First-principles data

| Compound | Symmetry | Method | Remark | Result | experiment |
|---|---|---|---|---|---|
| orthorhombic Ba2Co3N2 | Cmce, orthorhombic | r²SCAN | With all its spins parallel, the crystal lies 87 meV per spin above this order in r2SCAN, which is far more than in the model. So its spins don't follow the model, and none of these values can be relied on | Weiss temperature θ_W -113 K | - |
| tetragonal Co3Ga2Mo | P4/mmm, tetragonal | r²SCAN | - | Weiss temperature θ_W -574 K | - |
| tetragonal Cr2NiRu | P4/mmm, tetragonal | r²SCAN | - | Weiss temperature θ_W -513 K; velocity of the slowest spin waves 100 km s⁻¹ | - |
| cubic IrMn4Nb | F-43m, cubic | r²SCAN | - | Weiss temperature θ_W -2380 K | - |
| triclinic Ag2Cl8CsIr | P-1, triclinic | r²SCAN | - | Weiss temperature θ_W 102 K | - |
| trigonal Al2EuGe2 | P-3m1, trigonal | r2SCAN+U | - | Weiss temperature θ_W 11 K | Curie-Weiss temperature = 24.3 K (in the basal plane, from the magnetic susceptibility, on a single crystal) |
| tetragonal CoGa2V | P4/mmm, tetragonal | r²SCAN | The state that began with all its spins parallel has moments of quite other sizes and reversed spins on V, and lies 8.3 meV per spin above this order in r2SCAN, which is far less than spins in those directions do in the model. So its spins don't follow the model, and none of these values can be relied on | Weiss temperature θ_W -120 K | - |
| rhombohedral EuNi2O8V2 | R-3, rhombohedral | r2SCAN+U | - | Weiss temperature θ_W -10 K | - |
| Sc2ZrSn | P4/mmm | r²SCAN | - | Weiss temperature θ_W 244 K | - |
| orthorhombic europium(III) iodide (EuI3) | Cmcm, orthorhombic | r2SCAN+U | - | Weiss temperature θ_W 57 K | - |
| hexagonal CrS8V4 | P63/mmc, hexagonal | r²SCAN | - | Weiss temperature θ_W -114 K | - |
| rhombohedral Ba4O12Re2Ti | R-3m, rhombohedral | r²SCAN | - | Weiss temperature θ_W 228 K | - |